Calculated properties

- wurtzite AlSb (space group P63mc): CHGNet 0.3.0 (machine-learned potential) volume 30.0 Å³/atom; vs measured: AlSb (F-43m): volume = 28.86 Å³/atom (diffraction)
- Sr$_2$ZrSnO$_6$ (space group I4/m): SevenNet-0 (machine-learned potential) volume 14.1 Å³/atom
- NiAg$_2$Cu$_4$ (space group I4mm): vdW-DF-cx volume 12.9 Å³/atom
- ordered GeS$_{0.2}$Se$_{0.4}$Te$_{0.4}$ (space group Cm): DFT (PBEsol) volume 23.1 Å³/atom
- TlLi$_3$H$_8$N$_4$ (space group I$\bar{4}$): DFT (PBEsol) volume 10.3 Å³/atom
- ordered W$_{0.5}$Mo$_{0.5}$SSe (space group Pm), uniaxially strained by +4.5% along [100]: PBE+D3(BJ) volume 19.0 Å³/atom
- La2ScAlO6 (space group P4/mmm), at 2.5 GPa: SevenNet-l3i5 (machine-learned potential) volume 12.0 Å³/atom
- ZrWO$_4$ (space group P4/mmm): PET-OMat-S (machine-learned potential) volume 11.0 Å³/atom
- AlB$_5$N$_4$P$_2$ (space group Cm): rev-vdW-DF2 volume 12.6 Å³/atom
- Bi$_3$SbTe$_6$ (space group R3m), ε$_{biax}$ = -1% in the (0001) plane: r2SCAN+D3(BJ) volume 34.1 Å³/atom
- FeCo2Ni (space group C2/m), +3% uniaxial strain along [010]: EAM (force field) volume 11.2 Å³/atom
- In2Al5P7 (space group R3m): PET-OMAD-S (machine-learned potential) volume 21.8 Å³/atom
- AlBNAs (space group P$\bar{6}$m2): MACE-MPA-0+D3(BJ) (machine-learned potential) (remark: doubtful: it relaxed to a cell whose proportions differ from the given one's by over 8%) volume 13.8 Å³/atom
- cubic diamond (carbon), uniaxially strained by -0.5% along [110]: SevenNet-0 (machine-learned potential) volume 5.7 Å³/atom; vs measured: unstrained C (Fd-3m): volume = 5.67 Å³/atom (323 K, diffraction)
- sulvanite-type copper tantalum sulfide: DFT (PBEsol) volume 20.1 Å³/atom
- iron monoboride (space group Pnma), uniaxially strained by -0.5% along [001]: MACE-MPA-0 (machine-learned potential) volume 7.8 Å³/atom; vs measured: unstrained FeB (Pnma): volume = 8.23 Å³/atom (300 K, diffraction)
- Mg$_2$Cu$_3$O$_5$ (space group I$\bar{4}$m2), pressurized to 12 GPa: DFT (PBE) volume 10.0 Å³/atom
- Ca$_2$ZnO$_2$Cl$_2$ (space group I4/mmm), pressurized to 5 GPa: PBEsol+D3 volume 14.8 Å³/atom
- Ga$_2$AsBi (space group P3m1): SevenNet-0 (machine-learned potential) volume 28.2 Å³/atom
- MgLiF$_3$ (space group Pm$\bar{3}$m): DFT (PBEsol) volume 11.6 Å³/atom
- Fe$_2$CoPt (space group P$\bar{6}$m2): SevenNet-0 (machine-learned potential) volume 13.5 Å³/atom
- fcc metallic silver, uniaxially strained by +2.4% along [110]: DFT (PBE) volume 18.0 Å³/atom; vs measured: unstrained Ag (Fm-3m): volume = 17.06 Å³/atom (diffraction)
- 3R-tungsten(IV) sulfide (space group R3m): PBE+D3(BJ) volume 17.4 Å³/atom; vs measured: volume = 17.74 Å³/atom (diffraction)
- YScAs2 (space group P4/mmm): DFT-LDA volume 21.3 Å³/atom